First-principles data

β-MgSO4 | DFT (PBEsol) | ρ_calc 2.929 g/cm^3 | mean nearest-neighbour distance 1.562 angstrom | cell parameter a 8.606 angstrom | unit cell dimension b 6.668 angstrom | lattice parameter c 4.755 angstrom | mean bond length between the Mg site and its 6 nearest neighbours 2.110 angstrom [expt.: a = 8.582, b = 6.673, c = 4.734 Å (4 K, diffraction, on the paper's own axes); MgSO4 (phase not stated): density = 2.96 g/cm³]
Mo4ZrN5 [Immm] | DFT (PBE) | ρ_calc 8.535 g/cm^3 | mean nearest-neighbour distance 2.142 angstrom | cell parameter a 2.997 angstrom | unit cell dimension b 4.295 angstrom | mean bond length between the Mo site and its 6 nearest neighbours 2.223 angstrom
YGaO3 [C2/m] | DFT (PBEsol) | ρ_calc 5.125 g/cm^3 | mean nearest-neighbour distance 1.918 angstrom | cell parameter a 13.25 angstrom | unit cell dimension b 3.355 angstrom | lattice parameter c 6.110 angstrom | interaxial angle β in the conventional cell 99.59 degrees
PtCu [Amm2, orthorhombic] | DFT (PBEsol) (remark: doubtful) | ρ_calc 15.14 g/cm^3 [expt.: PtCu (hongshiite, R-3m): density = 15.63 g/cm³]
Co2NiCu3 [P-3m1] | DFT (PBE) | ρ_calc 8.909 g/cm^3 | mean nearest-neighbour distance 2.496 angstrom | cell parameter a 2.512 angstrom | lattice parameter c 12.52 angstrom | mean bond length between the Co site and its 12 nearest neighbours 2.517 angstrom
Ta2O5 [Pbam, orthorhombic] | DFT (PBE) | ρ_calc 5.880 g/cm^3 | mean nearest-neighbour distance 1.874 angstrom | cell parameter a 5.754 angstrom | unit cell dimension b 12.03 angstrom | lattice parameter c 3.605 angstrom | shortest interatomic distance involving Ta 1.829 angstrom [expt.: Ta2O5 (rhombic): density = 8.2 g/cm³]
Na4PbO4 [P-1, triclinic] | DFT (PBEsol) | ρ_calc 4.299 g/cm^3 | mean nearest-neighbour distance 2.185 angstrom | cell parameter a 5.950 angstrom | unit cell dimension b 5.953 angstrom | lattice parameter c 8.989 angstrom | mean bond length between the Pb site and its 4 nearest neighbours 2.080 angstrom [expt.: a = 5.922, c = 8.985 Å (single crystal, single-crystal X-ray diffraction, on the paper's own axes)]
LiScHfZrO6 [I-4, tetragonal] | DFT (PBE) | ρ_calc 5.524 g/cm^3 | mean nearest-neighbour distance 2.140 angstrom | cell parameter a 5.525 angstrom | lattice parameter c 8.225 angstrom | mean bond length between the Sc site and its 4 nearest neighbours 2.151 angstrom
TlGeBrI2 [Cm, monoclinic] | DFT (PBEsol) | ρ_calc 5.221 g/cm^3 | mean nearest-neighbour distance 2.762 angstrom | cell parameter a 8.701 angstrom | unit cell dimension b 8.131 angstrom | lattice parameter c 5.500 angstrom | interaxial angle β in the conventional cell 93.35 degrees
YScTa2O8 [P2, monoclinic] | DFT-LDA | ρ_calc 7.443 g/cm^3 | mean nearest-neighbour distance 1.953 angstrom | cell parameter a 4.964 angstrom | unit cell dimension b 5.482 angstrom | lattice parameter c 5.129 angstrom | interaxial angle β in the conventional cell 94.50 degrees
B1 ZrN | DFT-LDA | ρ_calc 7.516 g/cm^3 | mean nearest-neighbour distance 2.265 angstrom | cell parameter a 4.531 angstrom | mean bond length between the Zr site and its 6 nearest neighbours 2.265 angstrom [expt.: density = 7.3 g/cm³ (cubic, 293 K), a = 4.567 Å (NaCl type)]
HfTiO4 [I41/amd] | DFT (PBE) | ρ_calc 6.517 g/cm^3 | mean nearest-neighbour distance 1.860 angstrom | cell parameter a 6.797 angstrom | lattice parameter c 6.405 angstrom | mean bond length between the Ti site and its 4 nearest neighbours 1.810 angstrom [expt.: HfTiO4 (Pbcn): density = 7.21 g/cm³]
Cr4GeS8 [F-43m, cubic] | DFT (PBE) (remark: doubtful: the run may have ended in a false, metastable or unconverged electronic or spin state) | ρ_calc 4.226 g/cm^3 | mean nearest-neighbour distance 2.237 angstrom | cell parameter a 9.451 angstrom | mean bond length between the Cr site and its 9 nearest neighbours 2.470 angstrom
MgCd3 [P-6m2, hexagonal] | DFT (PBE) | ρ_calc 6.702 g/cm^3 | mean nearest-neighbour distance 3.071 angstrom | cell parameter a 3.247 angstrom | lattice parameter c 9.811 angstrom | mean bond length between the Cd site and its 12 nearest neighbours 3.173 angstrom
Sr2PbSnO6 [C2/m, monoclinic] | DFT (PBE) | ρ_calc 6.775 g/cm^3 | mean nearest-neighbour distance 2.187 angstrom | cell parameter a 10.21 angstrom | unit cell dimension b 5.901 angstrom | lattice parameter c 5.951 angstrom | interaxial angle β in the conventional cell 125.2 degrees
MgB2Ge2 [Pnnm, orthorhombic] | DFT (r2SCAN) | ρ_calc 4.093 g/cm^3 | mean nearest-neighbour distance 2.113 angstrom | cell parameter a 5.955 angstrom | unit cell dimension b 7.420 angstrom | lattice parameter c 3.511 angstrom | mean bond length between the Ge site and its 3 nearest neighbours 2.032 angstrom
BaAl2HfO6 [R32] | DFT (PBEsol) | ρ_calc 7.170 g/cm^3 | mean nearest-neighbour distance 1.993 angstrom | cell parameter a 5.340 angstrom | lattice parameter c 13.11 angstrom | mean bond length between the Hf site and its 3 nearest neighbours 2.046 angstrom
B2 KI | DFT (PBE) | ρ_calc 3.362 g/cm^3 | mean nearest-neighbour distance 3.762 angstrom | cell parameter a 4.344 angstrom | mean bond length between the K site and its 8 nearest neighbours 3.762 angstrom [expt.: KI (Fm-3m): density = 3.13 g/cm³ (theoretical density)]
Bi2Ga2Al2S9 [Pbam, orthorhombic] | DFT (PBEsol) | ρ_calc 4.372 g/cm^3 | mean nearest-neighbour distance 2.334 angstrom | cell parameter a 9.365 angstrom | unit cell dimension b 10.34 angstrom | lattice parameter c 7.057 angstrom | mean first-shell distance at the S site 2.413 angstrom
rock-salt InN [Fm-3m] | DFT (PBEsol) | ρ_calc 8.560 g/cm^3 | mean nearest-neighbour distance 2.321 angstrom | cell parameter a 4.641 angstrom | shortest interatomic distance involving In 2.321 angstrom [expt.: InN (P63mc): density = 6.89 g/cm³ (298 K, Archimedean displacement)]
Tl2Ga2SSe3 [P3m1, trigonal] | PBE+D3(BJ) | ρ_calc 6.372 g/cm^3 | mean nearest-neighbour distance 2.572 angstrom | cell parameter a 3.904 angstrom | lattice parameter c 16.14 angstrom | mean bond length between the Tl site and its 4 nearest neighbours 2.648 angstrom
Cs3Na2Cl5 [P4/mmm, tetragonal] | DFT (PBE) | ρ_calc 3.339 g/cm^3 | mean nearest-neighbour distance 3.374 angstrom | cell parameter a 3.925 angstrom | lattice parameter c 20.08 angstrom | mean bond length between the Na site and its 8 nearest neighbours 3.274 angstrom
PNbS5 [Pm, monoclinic] | DFT (PBE) | ρ_calc 2.338 g/cm^3 | mean nearest-neighbour distance 2.139 angstrom | cell parameter a 6.661 angstrom | unit cell dimension b 3.511 angstrom | lattice parameter c 8.694 angstrom | interaxial angle β in the conventional cell 96.93 degrees
Ga2AlPSb2 [Imm2, orthorhombic] | DFT (PBE) | ρ_calc 4.565 g/cm^3 | mean nearest-neighbour distance 2.559 angstrom | cell parameter a 4.223 angstrom | unit cell dimension b 4.237 angstrom | lattice parameter c 17.93 angstrom | mean bond length between the P site and its 4 nearest neighbours 2.474 angstrom